DFT (PBEsol) predicts that Ti4C3N [R-3m, no. 166] has a volume of 10 Å³/atom.

DFT (PBEsol) gives Mg2AsCl [R3m, no. 160] (under biaxial strain of -1.5% in the (0001) plane) a computed band gap of 0.0 eV.

GW (G0W0 from PBE) predicts that BaCdF4 [R-3m, no. 166] has a computed smallest direct gap of 7.067 eV.

DFT (PBEsol) gives sodium metabismuthate (NaBiO3) [R3c, no. 161] a bulk modulus of 100 GPa.

WC predicts that Na2PdC2 [P-3m1, no. 164] (under biaxial strain of -1.2% in the (0001) plane) (remark: doubtful) has a hole mass (harmonic mean over directions) of 0.764 m_e.

DFT (PBEsol) gives Cd5Be2S7 [R3m] a mean electron mass of 0.18 m_e.

PET-MAD-S 1.6 (machine-learned potential) predicts that TaNbN2 [P3m1, no. 156] has an elastic constant C44 of 44.81 GPa, a Poisson's ratio (Hill average) of 0.379, a longitudinal speed of sound in a polycrystal of 5.780 km/s, a transverse speed of sound in a polycrystal of 2.551 km/s and an elastic Debye temperature of 365.0 K.

DFT (PBEsol) gives HfCuGe [I4/mmm, no. 139] a volume of 16 Å³/atom.

rev-vdW-DF2 predicts that WZrSe4 [P3m1, no. 156] has an energy of formation of -0.8 eV/atom.

PBE+D3 gives Li3In [Fm-3m, no. 225] an elastic constant C44 of 28.04 GPa and a Poisson's ratio (Hill average) of 0.250.

DFT (PBEsol) gives Pb3STe2 [I4/mmm, no. 139] (uniaxially strained by -1.2% along [001]) a mean transverse strain of 0.080 %.

DFT (PBEsol) gives Pt2SiGe [Pmc21] a volume of 16 Å³/atom.

RPBE gives BiPd [P6_3/mmc, no. 194] (uniaxially strained by +1.6% along [1-100]) a computed band gap of 0.0 eV. Experimentally, unstrained BiPd (orthorhombic, Cmc21) has a band gap of 0 eV (a metal, no gap).

DFT (PBEsol) gives Tl2CS [R-3m, no. 166] (cell parameters taken from In2CS) a density of states at the Fermi level of 0.467 states/eV per atom and a mean Fermi velocity of 7.336 10⁵ m/s.

PBE+D3(BJ) predicts that Na4AuCuP2 [C2/m] (+3% biaxial strain in the (100) plane, other dimensions held) has a computed smallest direct gap of 0.463 eV.

DFT-LDA gives lithium tetrabromogallate (LiGaBr4) [Cmmm, no. 65] an energy of formation of -1.3 eV/atom.

Stillinger-Weber (force field) predicts that hexagonal gallium mononitride has a lowest optical phonon at the zone centre (negative if imaginary) of 172.1 cm⁻¹.

PET-MAD-S 1.6 (machine-learned potential) gives MgSiAs2O8 [Amm2, no. 38] (uniaxially strained by -2% along [010]) an energy relative to the unstrained cell of 4.260 meV/atom and a uniaxial stress, positive in tension of -6.174 GPa.

MACE-MPA-0 (machine-learned potential) predicts that Pb3ZrTi2O9 [Cmm2, no. 35] (remark: without LO-TO splitting) has a top optical phonon of 765 cm-1.

PBE+D3(BJ) gives ZrHfS2Se2 [P-3m1, no. 164] (remark: doubtful: the gap is so narrow that the bands may be crossed or inverted) a computed band gap of 0.1 eV.

DFT (PBE) predicts that Hg2MgSTe2 [Imm2, no. 44] (uniaxially strained by -1% along [100]) has a computed band gap of 0.0 eV.

DFT (PBEsol) gives SnSi3 [P3m1, no. 156] an elastic constant C44 of 35.93 GPa.

PET-OMat-S (machine-learned potential) predicts that InGaSb2 [P3m1, no. 156] has a lowest optical phonon at the zone centre (negative if imaginary) of 31.99 cm⁻¹.

DFT (PBEsol) predicts that rock salt zinc monoxide [Fm-3m, no. 225] has a volume of 10 Å³/atom. In the lab, ZnO (P63mc) shows a volume of 11.90 Å³/atom (293 K, diffraction).